Simulation summary

tetragonal lutetium oxyiodide (P4/nmm) by r2SCAN+rVV10 → volume per atom 23 Å³ per atom; vs observed: volume 22.80 Å³/atom (293 K, diffraction)
tetragonal BaPdSn2Si (I4mm) by r2SCAN → volume per atom 25 Å³ per atom
Hf3RhZn2 (P4/mmm) by r2SCAN → volume per atom 18 Å³ per atom
Sr4N2IF (R-3m) by r2SCAN → volume per atom 23 Å³ per atom
Ca4PdPt2Ag (R-3m) by r2SCAN → volume per atom 22 Å³ per atom
trigonal GdTbO2Se (P3m1) by r2SCAN → volume per atom 18 Å³ per atom
orthorhombic Al2Te2Se (Imm2) by r2SCAN+rVV10 → volume per atom 30 Å³ per atom
Ag3Zn2Al6 (R-3m) by r2SCAN → volume per atom 16 Å³ per atom
tetragonal ScZrRuRh (P4mm) by r2SCAN → volume per atom 17 Å³ per atom
trigonal RbLiPaBr6 (P-31c) by r2SCAN+rVV10 → volume per atom 36 Å³ per atom
monoclinic PbAtBr2 (C2/m) by r2SCAN+rVV10 → volume per atom 41 Å³ per atom
trigonal CuOsF6 (P-31c) by r2SCAN → volume per atom 13 Å³ per atom
tetragonal Rb2CaEuSb2 (P-4m2) by r2SCAN+rVV10 → volume per atom 42 Å³ per atom
orthorhombic Y3Pd4In4 (Immm) by r2SCAN → volume per atom 22 Å³ per atom
monoclinic Na2MnScS4 (P2/m) by r2SCAN → volume per atom 19 Å³ per atom
Ta11Ga4 (P2/m) by r2SCAN → volume per atom 17 Å³ per atom